{"formula": "Ta2O5", "sg": "Pmmn, orthorhombic", "case": "+1% uniaxial deformation along [001]", "xc": "GGA-PBEsol", "κl,avg (300 K) [W m⁻¹ K⁻¹]": 12.38, "directionally averaged lattice thermal conductivity at 300 K without isotope scattering [W m⁻¹ K⁻¹]": 12.39, "observed": "Ta2O5 (phase not stated): thermal conductivity 0.12 W/(m K) (cross-plane, 0.5-2.0 um sputtered film on silicon)"}
{"formula": "ZrSnS4", "sg": "P-3m1, trigonal", "case": "superlattice, 1/1 stacking", "xc": "r²SCAN+D3(BJ)", "κl,avg (300 K) [W m⁻¹ K⁻¹]": 11.38, "lattice thermal conductivity perpendicular to the c axis at 300 K [W m⁻¹ K⁻¹]": 15.95, "directionally averaged lattice thermal conductivity at 300 K without isotope scattering [W m⁻¹ K⁻¹]": 11.63}
{"formula": "tetragonal zircon BiVO4", "sg": "I41/amd", "xc": "r²SCAN", "κl,avg (300 K) [W m⁻¹ K⁻¹]": 2.236, "lattice thermal conductivity perpendicular to the c axis at 300 K [W m⁻¹ K⁻¹]": 1.886, "c-axis component of the lattice thermal conductivity tensor at 300 K [W m⁻¹ K⁻¹]": 2.937, "directionally averaged lattice thermal conductivity at 300 K without isotope scattering [W m⁻¹ K⁻¹]": 2.237, "observed": "BiVO4 (C2/c): thermal conductivity 1.74 W/(m K) (polycrystal, 96% dense, 295 K, laser flash diffusivity with DSC heat capacity)"}
{"formula": "anatase TiO2", "sg": "I4_1/amd, tetragonal", "case": "biaxial ε∥ = -1%, (100) plane", "xc": "PET-MAD-S 1.6 (machine-learned potential)", "κl,avg (300 K) [W m⁻¹ K⁻¹]": 8.464, "lattice thermal conductivity perpendicular to the c axis at 300 K [W m⁻¹ K⁻¹]": 10.12, "c-axis component of the lattice thermal conductivity tensor at 300 K [W m⁻¹ K⁻¹]": 5.150, "directionally averaged lattice thermal conductivity at 300 K without isotope scattering [W m⁻¹ K⁻¹]": 8.487, "observed": "TiO2 (I41/amd): thermal conductivity 13.9 W/(m K) (film, 345 nm, in the basal plane, 295 K, beam-offset time-domain thermoreflectance), thermal conductivity 4.3 W/(m K) (film, 345 nm, along c, 295 K, time-domain thermoreflectance); TiO2 (anatase, I41/amd): thermal conductivity 5.7 W/(m K) (300 nm polycrystalline sputtered film, through-thickness, electrical conductivity below 3 S/m, pulsed light heating thermoreflectance)"}
{"formula": "B3As2Sb", "sg": "Imm2", "case": "-2.4% biaxial strain in the (010) plane", "xc": "PET-OMat-S (machine-learned potential)", "κl,avg (300 K) [W m⁻¹ K⁻¹]": 259.4, "directionally averaged lattice thermal conductivity at 300 K without isotope scattering [W m⁻¹ K⁻¹]": 304.8}
{"formula": "GaAlN2", "sg": "Pmmn", "case": "at 2 GPa", "xc": "PET-MAD-S 1.6 (machine-learned potential)", "κl,avg (300 K) [W m⁻¹ K⁻¹]": 16.32, "directionally averaged lattice thermal conductivity at 300 K without isotope scattering [W m⁻¹ K⁻¹]": 16.41}
{"formula": "AgAlO2", "sg": "P63/mmc", "xc": "GGA-PBEsol", "κl,avg (300 K) [W m⁻¹ K⁻¹]": 42.12, "lattice thermal conductivity perpendicular to the c axis at 300 K [W m⁻¹ K⁻¹]": 46.22, "c-axis component of the lattice thermal conductivity tensor at 300 K [W m⁻¹ K⁻¹]": 33.92, "directionally averaged lattice thermal conductivity at 300 K without isotope scattering [W m⁻¹ K⁻¹]": 42.65}
{"formula": "Si-III", "xc": "PET-MAD-S 1.6 (machine-learned potential)", "remark": "metallic, and in good metals electrons carry most of the heat; the lattice part leaves out scattering by electrons, so may be too high", "κl,avg (300 K) [W m⁻¹ K⁻¹]": 37.24, "directionally averaged lattice thermal conductivity at 300 K without isotope scattering [W m⁻¹ K⁻¹]": 38.49, "observed": "thermal conductivity 20 W/(m K) (polycrystal, 300 K, measured total)"}
{"formula": "wurtzite GaN", "case": "biaxial ε∥ = +3%, (11-20) plane", "xc": "PET-MAD-S 1.6 (machine-learned potential)", "κl,avg (300 K) [W m⁻¹ K⁻¹]": 152.5, "lattice thermal conductivity perpendicular to the c axis at 300 K [W m⁻¹ K⁻¹]": 157.5, "c-axis component of the lattice thermal conductivity tensor at 300 K [W m⁻¹ K⁻¹]": 142.5, "directionally averaged lattice thermal conductivity at 300 K without isotope scattering [W m⁻¹ K⁻¹]": 199.0, "observed": "GaN (P63mc): thermal conductivity 2 W/(cm K) (single crystal, 1e+18 carriers per cm³, in the basal plane, 298 K, n-type, laser flash), thermal conductivity 2 W/(cm K) (single crystal, 1e+18 carriers per cm³, along c, 298 K, n-type, laser flash); unstrained GaN (P63mc): thermal conductivity 2.3 W/(cm K), or 230 W/(m K) (bulk)"}
{"formula": "CuAu-ordered GaAlAs2", "sg": "P-4m2", "xc": "PET-MAD-S 1.6 (machine-learned potential)", "κl,avg (300 K) [W m⁻¹ K⁻¹]": 40.14, "lattice thermal conductivity perpendicular to the c axis at 300 K [W m⁻¹ K⁻¹]": 41.71, "c-axis component of the lattice thermal conductivity tensor at 300 K [W m⁻¹ K⁻¹]": 37.00, "directionally averaged lattice thermal conductivity at 300 K without isotope scattering [W m⁻¹ K⁻¹]": 40.88, "observed": "Al0.5Ga0.5As (alloy, F-43m): thermal conductivity 11 W/(m K) (alloy)"}
{"formula": "Al6PAs5", "sg": "C222, orthorhombic", "case": "biaxial ε∥ = -0.75%, (001) plane", "xc": "PET-MAD-S 1.6 (machine-learned potential)", "κl,avg (300 K) [W m⁻¹ K⁻¹]": 52.97, "directionally averaged lattice thermal conductivity at 300 K without isotope scattering [W m⁻¹ K⁻¹]": 52.97}
{"formula": "B4P2AsSb", "sg": "Pmm2", "case": "at 5 GPa", "xc": "PET-OMAD-S (machine-learned potential)", "κl,avg (300 K) [W m⁻¹ K⁻¹]": 169.4, "directionally averaged lattice thermal conductivity at 300 K without isotope scattering [W m⁻¹ K⁻¹]": 193.8}
{"formula": "α-SnS", "sg": "Pnma", "case": "+1% uniaxial strain along [001]", "xc": "PET-OMat-S (machine-learned potential)", "κl,avg (300 K) [W m⁻¹ K⁻¹]": 1.673, "directionally averaged lattice thermal conductivity at 300 K without isotope scattering [W m⁻¹ K⁻¹]": 1.700, "observed": "unstrained SnS (Pnma): thermal conductivity 2.42 W/(m K) (single crystal, 300 K, light flash and DSC)"}
{"formula": "chalcopyrite MgSiP2", "xc": "PET-MAD-S 1.6+D3(BJ) (machine-learned potential)", "κl,avg (300 K) [W m⁻¹ K⁻¹]": 28.93, "lattice thermal conductivity perpendicular to the c axis at 300 K [W m⁻¹ K⁻¹]": 29.53, "c-axis component of the lattice thermal conductivity tensor at 300 K [W m⁻¹ K⁻¹]": 27.72, "directionally averaged lattice thermal conductivity at 300 K without isotope scattering [W m⁻¹ K⁻¹]": 29.69}
{"formula": "LiSr2AuO4", "sg": "P4/mmm, tetragonal", "xc": "r²SCAN", "κl,avg (300 K) [W m⁻¹ K⁻¹]": 5.881, "lattice thermal conductivity perpendicular to the c axis at 300 K [W m⁻¹ K⁻¹]": 5.710, "c-axis component of the lattice thermal conductivity tensor at 300 K [W m⁻¹ K⁻¹]": 6.224, "directionally averaged lattice thermal conductivity at 300 K without isotope scattering [W m⁻¹ K⁻¹]": 5.932}
{"formula": "Li2O", "sg": "P4_2/mnm, tetragonal", "case": "biaxial ε∥ = +1%, (001) plane", "xc": "GGA-PBEsol", "remark": "doubtful", "κl,avg (300 K) [W m⁻¹ K⁻¹]": 19.40, "directionally averaged lattice thermal conductivity at 300 K without isotope scattering [W m⁻¹ K⁻¹]": 20.07}
{"formula": "ordered MgS0.5Se0.5", "sg": "P-4m2, tetragonal", "case": "biaxial ε∥ = +0.5%, (100) plane", "xc": "PET-MAD-S 1.6 (machine-learned potential)", "κl,avg (300 K) [W m⁻¹ K⁻¹]": 21.29, "lattice thermal conductivity perpendicular to the c axis at 300 K [W m⁻¹ K⁻¹]": 22.96, "c-axis component of the lattice thermal conductivity tensor at 300 K [W m⁻¹ K⁻¹]": 17.94, "directionally averaged lattice thermal conductivity at 300 K without isotope scattering [W m⁻¹ K⁻¹]": 22.93}
{"formula": "2H-SnS2", "sg": "P-3m1", "xc": "r²SCAN+D3(BJ)", "κl,avg (300 K) [W m⁻¹ K⁻¹]": 11.67, "lattice thermal conductivity perpendicular to the c axis at 300 K [W m⁻¹ K⁻¹]": 16.38, "directionally averaged lattice thermal conductivity at 300 K without isotope scattering [W m⁻¹ K⁻¹]": 11.92, "observed": "SnS2 (P-3m1): thermal conductivity 3.45 W/(m K) (nanostructure, 16 nm, in the basal plane, 295 K, microfabricated thermoelectric measurement platform)"}
{"formula": "AlB5N6", "sg": "P3m1, trigonal", "case": "external pressure of 5 GPa", "xc": "PET-OMat-S (machine-learned potential)", "κl,avg (300 K) [W m⁻¹ K⁻¹]": 204.3, "lattice thermal conductivity perpendicular to the c axis at 300 K [W m⁻¹ K⁻¹]": 261.6, "c-axis component of the lattice thermal conductivity tensor at 300 K [W m⁻¹ K⁻¹]": 89.80, "directionally averaged lattice thermal conductivity at 300 K without isotope scattering [W m⁻¹ K⁻¹]": 254.6}
{"formula": "w-BN", "sg": "P6_3mc, hexagonal", "xc": "PET-OMAD-S (machine-learned potential)", "κl,avg (300 K) [W m⁻¹ K⁻¹]": 665.3, "lattice thermal conductivity perpendicular to the c axis at 300 K [W m⁻¹ K⁻¹]": 681.0, "c-axis component of the lattice thermal conductivity tensor at 300 K [W m⁻¹ K⁻¹]": 634.0, "directionally averaged lattice thermal conductivity at 300 K without isotope scattering [W m⁻¹ K⁻¹]": 1158, "observed": "BN (cubic, F-43m): thermal conductivity 749 W/(m K) (300 K); BN (h-BN, P63/mmc): thermal conductivity 602 W/(m K) (in the basal plane, 298 K, trilayer, uncertainty 247); BN (hexagonal (α-BN), P63/mmc): thermal conductivity 2.9 W/(m K) (along c)"}
{"formula": "wurtzite BeS", "case": "biaxial ε∥ = +2%, (0001) plane", "xc": "PET-MAD-S 1.6 (machine-learned potential)", "κl,avg (300 K) [W m⁻¹ K⁻¹]": 92.49, "lattice thermal conductivity perpendicular to the c axis at 300 K [W m⁻¹ K⁻¹]": 93.19, "c-axis component of the lattice thermal conductivity tensor at 300 K [W m⁻¹ K⁻¹]": 91.10, "directionally averaged lattice thermal conductivity at 300 K without isotope scattering [W m⁻¹ K⁻¹]": 97.89}
{"formula": "Sn3GeO8", "sg": "P-4m2", "xc": "PET-OMAD-S (machine-learned potential)", "κl,avg (300 K) [W m⁻¹ K⁻¹]": 7.302, "lattice thermal conductivity perpendicular to the c axis at 300 K [W m⁻¹ K⁻¹]": 8.664, "c-axis component of the lattice thermal conductivity tensor at 300 K [W m⁻¹ K⁻¹]": 4.578, "directionally averaged lattice thermal conductivity at 300 K without isotope scattering [W m⁻¹ K⁻¹]": 7.379}
{"formula": "Bi2O2Se", "sg": "I4/mmm, tetragonal", "case": "external pressure of 10 GPa", "xc": "r²SCAN", "remark": "doubtful: two programs disagree under PBEsol", "κl,avg (300 K) [W m⁻¹ K⁻¹]": 6.294, "lattice thermal conductivity perpendicular to the c axis at 300 K [W m⁻¹ K⁻¹]": 7.499, "c-axis component of the lattice thermal conductivity tensor at 300 K [W m⁻¹ K⁻¹]": 3.884, "directionally averaged lattice thermal conductivity at 300 K without isotope scattering [W m⁻¹ K⁻¹]": 6.402, "observed": "Bi2O2Se (I4/mmm) at ambient pressure: thermal conductivity 1 W/(m K) (polycrystal, 295 K, measured total); Bi2O2Se (I4/mmm) at ambient pressure: thermal conductivity 1.74 W/(m K) (single crystal, in the basal plane, 300 K, frequency-domain thermoreflectance), thermal conductivity 0.92 W/(m K) (single crystal, along c, 300 K, frequency-domain thermoreflectance)"}
{"formula": "B4P3Sb", "sg": "Amm2, orthorhombic", "xc": "PET-MAD-S 1.6 (machine-learned potential)", "κl,avg (300 K) [W m⁻¹ K⁻¹]": 167.2, "directionally averaged lattice thermal conductivity at 300 K without isotope scattering [W m⁻¹ K⁻¹]": 189.8}
{"formula": "GaAl2PAs2", "sg": "P3m1, trigonal", "case": "external pressure of 1 GPa", "xc": "PET-OMAD-S (machine-learned potential)", "κl,avg (300 K) [W m⁻¹ K⁻¹]": 28.43, "lattice thermal conductivity perpendicular to the c axis at 300 K [W m⁻¹ K⁻¹]": 32.09, "c-axis component of the lattice thermal conductivity tensor at 300 K [W m⁻¹ K⁻¹]": 21.10, "directionally averaged lattice thermal conductivity at 300 K without isotope scattering [W m⁻¹ K⁻¹]": 28.68}
{"formula": "Mg2PN3", "sg": "Cmc21", "xc": "PET-MAD-S 1.6+D3(BJ) (machine-learned potential)", "κl,avg (300 K) [W m⁻¹ K⁻¹]": 26.95, "directionally averaged lattice thermal conductivity at 300 K without isotope scattering [W m⁻¹ K⁻¹]": 27.72}
{"formula": "Sn", "sg": "Pbam, orthorhombic", "xc": "PET-OMAD-S (machine-learned potential)", "remark": "metallic, and in good metals electrons carry most of the heat; the lattice part leaves out scattering by electrons, so may be too high", "κl,avg (300 K) [W m⁻¹ K⁻¹]": 2.619, "directionally averaged lattice thermal conductivity at 300 K without isotope scattering [W m⁻¹ K⁻¹]": 2.649, "observed": "Sn (I41/amd): thermal conductivity 62.3 W/(m K) (294 K, approximate value)"}
{"formula": "CdSiP2", "sg": "I-42d, tetragonal", "xc": "PET-OMat-S (machine-learned potential)", "κl,avg (300 K) [W m⁻¹ K⁻¹]": 11.78, "lattice thermal conductivity perpendicular to the c axis at 300 K [W m⁻¹ K⁻¹]": 12.10, "c-axis component of the lattice thermal conductivity tensor at 300 K [W m⁻¹ K⁻¹]": 11.14, "directionally averaged lattice thermal conductivity at 300 K without isotope scattering [W m⁻¹ K⁻¹]": 12.12, "observed": "thermal conductivity 13.6 W/(m K) (295 K), thermal conductivity 13.6 W/(m K) (chalcopyrite, single crystal)"}
{"formula": "ordered In0.5Ga0.5Sb", "sg": "P-4m2, tetragonal", "case": "superlattice, 4/4 stacking", "xc": "r²SCAN", "κl,avg (300 K) [W m⁻¹ K⁻¹]": 10.52, "lattice thermal conductivity perpendicular to the c axis at 300 K [W m⁻¹ K⁻¹]": 11.99, "c-axis component of the lattice thermal conductivity tensor at 300 K [W m⁻¹ K⁻¹]": 7.586, "directionally averaged lattice thermal conductivity at 300 K without isotope scattering [W m⁻¹ K⁻¹]": 10.62, "observed": "In0.5Ga0.5Sb (alloy, F-43m): thermal conductivity 0.053 W/(cm K) (polycrystal, 300 K)"}
{"formula": "Al3P2As", "sg": "P3m1, trigonal", "case": "+1.5% uniaxial deformation along [1-100]", "xc": "PET-OMAD-S (machine-learned potential)", "κl,avg (300 K) [W m⁻¹ K⁻¹]": 42.88, "lattice thermal conductivity perpendicular to the c axis at 300 K [W m⁻¹ K⁻¹]": 49.38, "c-axis component of the lattice thermal conductivity tensor at 300 K [W m⁻¹ K⁻¹]": 29.86, "directionally averaged lattice thermal conductivity at 300 K without isotope scattering [W m⁻¹ K⁻¹]": 42.88}
{"formula": "LiNbO2", "sg": "P63/mmc", "case": "+2% uniaxial strain along [11-20]", "xc": "PET-MAD-S 1.6+D3(BJ) (machine-learned potential)", "κl,avg (300 K) [W m⁻¹ K⁻¹]": 13.27, "lattice thermal conductivity perpendicular to the c axis at 300 K [W m⁻¹ K⁻¹]": 17.91, "c-axis component of the lattice thermal conductivity tensor at 300 K [W m⁻¹ K⁻¹]": 3.982, "directionally averaged lattice thermal conductivity at 300 K without isotope scattering [W m⁻¹ K⁻¹]": 13.38}
{"formula": "B3N2As", "sg": "I-4m2, tetragonal", "case": "external pressure of 5 GPa", "xc": "PET-OMat-S+D3(BJ) (machine-learned potential)", "κl,avg (300 K) [W m⁻¹ K⁻¹]": 105.5, "lattice thermal conductivity perpendicular to the c axis at 300 K [W m⁻¹ K⁻¹]": 129.5, "directionally averaged lattice thermal conductivity at 300 K without isotope scattering [W m⁻¹ K⁻¹]": 110.9}